{"compound": "(0001)-oriented beta-Sn₃N₄ surface", "system": "t_film = 8.7 Å", "method": "PET-OMAD-S+D3(BJ) (machine-learned potential)", "surface energy [J/m2]": 1.95}
{"compound": "monoclinic ScCu₃In₂O₆", "space_group": "#12", "method": "HSE06 hybrid DFT", "computed band gap [eV]": 2.41}
{"compound": "(100)-oriented tetragonal InGaTe₅ surface", "space_group": "#82", "system": "t_film = 4.0 Å", "method": "RPBE", "electron affinity [eV]": 4.72}
{"compound": "orthorhombic NaLi₂S₃", "space_group": "#38", "method": "DFT (PBEsol)", "remark": "doubtful: the cell and its end members may not have kept one structure", "energy of mixing from NaS and LiS in the P-62m structure [meV/atom]": 34.16}
{"compound": "(100)-oriented tetragonal Ni₃IrGe₂Si₂ surface", "space_group": "#107", "system": "t_film = 4.6 Å", "method": "r2SCAN meta-GGA", "remark": "doubtful: it includes the strain energy of another functional's geometry", "surface energy [J/m2]": 1.09}
{"compound": "(101̄0)-oriented trigonal Au₅CuSn₆ surface", "space_group": "#164", "system": "t_film = 3.8 Å", "method": "optB88-vdW", "computed band gap [eV]": 0.00}
{"compound": "alpha-cristobalite SiO₂", "experimental value": "volume 14.27 Å³/atom (diffraction)", "method": "Tersoff (force field)", "volume [Å³/atom]": 15.3}
{"compound": "Co", "system": "thin (0001)-oriented layer, ca. 14 Å thick, outermost cobalt exchanged for palladium", "method": "DFT (PBE)", "work function [eV]": 4.96}
{"compound": "Ge5Si", "space_group": "P3m1", "system": "Ga substituting for Si, 1 in 4", "method": "DFT-LDA", "substitution energy [eV]": 0.15}
{"compound": "monoclinic InAlS₃", "space_group": "#8", "system": "2D sheet, 1L nanosheet", "method": "r²SCAN+D4", "remark": "doubtful", "electron affinity [eV]": 5.14}
{"compound": "PtFe₃", "system": "thin (111)-oriented layer, ca. 8 Å thick, outermost platinum exchanged for palladium", "method": "r2SCAN meta-GGA", "density of states within about 0.2 eV of the Fermi level [states/eV per atom]": 1.079, "largest spin moment on one atom [μB]": 3.132}
{"compound": "rhombohedral SrTaO₃", "space_group": "#166", "method": "DFT (PBEsol)", "volume [Å³/atom]": 13.0}
{"compound": "rhombohedral Hf₂Zr₂CN₃", "space_group": "#160", "method": "PET-OMat-S (machine-learned potential)", "shear modulus (Hill average) [GPa]": 144.4, "Young's modulus (Hill average) [GPa]": 359.8, "elastic constant C11 [GPa]": 425.2, "elastic constant C12 [GPa]": 134.9, "elastic constant C13 [GPa]": 151.6, "elastic constant C33 [GPa]": 393.9}
{"compound": "WRuO4", "space_group": "Cmmm", "system": "(010) surface, 3.4 Å film", "method": "DFT (PBEsol)", "mean distance to the nearest neighbour [Å]": 1.937, "distance between the film's outermost nuclei [Å]": 2.601, "shortest distance between two atoms [Å]": 1.905}
{"compound": "rhombohedral La₂GeBr₂", "space_group": "#166", "system": "2D sheet, 1L nanosheet", "method": "r²SCAN+D3(BJ)", "mean distance to the nearest neighbour [Å]": 3.077, "height between the outermost atoms [Å]": 6.967, "lattice constant a [Å]": 4.402}
{"compound": "KNi2Se2", "space_group": "I4/mmm", "system": "(100) surface, 5.8 Å film", "method": "DFT (PBEsol)", "surface energy [J/m2]": 0.52}